DFT results

- ordered CdSe0.5Te0.5 in P-4m2, -0.75% [001] uniaxial strain: LMBJ computed smallest direct gap 1.648 eV
- sulfur in C222_1: rev-vdW-DF2 computed smallest direct gap 1.827 eV
- Zn2Cd4SeTe5 in P3m1, +3% biaxial strain parallel to (0001), zero out-of-plane strain: r²SCAN50 computed smallest direct gap 3.502 eV
- CsY2TlSe4 in P-6m2, -1% [0001] uniaxial strain: HSE06 computed smallest direct gap 3.074 eV
- BaCaS2 in R-3m, on the lattice of SrCaS2: GLLB-SC computed smallest direct gap 4.241 eV
- PbTe2 in Pa-3: HSE06 computed smallest direct gap 0.954 eV
- gallium nitride in P4_2/mnm: AM05 computed smallest direct gap 2.024 eV; vs lab value: GaN (hexagonal, P63mc): band gap 3.4 eV
- ZnAl6SiN8 in P-42m, in the ZnGa6SiN8 lattice: HISS+SOC computed smallest direct gap 4.637 eV
- Ag2PAsO6 in P-1: HSE06 computed smallest direct gap 2.518 eV
- Ga2AsSb in Pmn21: HSE06 computed smallest direct gap 0.730 eV; vs lab value: GaAs0.5Sb0.5 (alloy, F-43m): band gap 0.81 eV
- beta′-molybdenum trioxide in P2_1/c, strained +6.75% in shear between [010] and [001]: HSE06 computed smallest direct gap 2.899 eV; vs lab value: MoO3 (orthorhombic alpha-MoO3, Pnma): smallest direct gap 3.2 eV (nanostructure, diffuse reflectance spectroscopy)
- CaOsO4 in I41/a: r²SCANh computed smallest direct gap 1.722 eV, largest spin moment on one atom 1.161 μB
- Zr2Pt2AlSb in I-42d: HSE06 computed smallest direct gap 1.476 eV
- FrKI2 in R-3m, under biaxial strain of -1.5% in the (0001) plane: DD-r²SCANH computed smallest direct gap 6.161 eV
- ordered Mg0.8Zn0.2Te in I-4m2: HSE06 computed smallest direct gap 2.848 eV, hole mass (harmonic mean over directions) 0.416 m_e
- YClBr2 in C2/m, +2.25% biaxial strain parallel to (001), zero out-of-plane strain: HSE06+D3 computed smallest direct gap 5.455 eV, energy relative to the unstrained cell 3.784 meV/atom, mean in-plane stress, positive in tension 0.828 GPa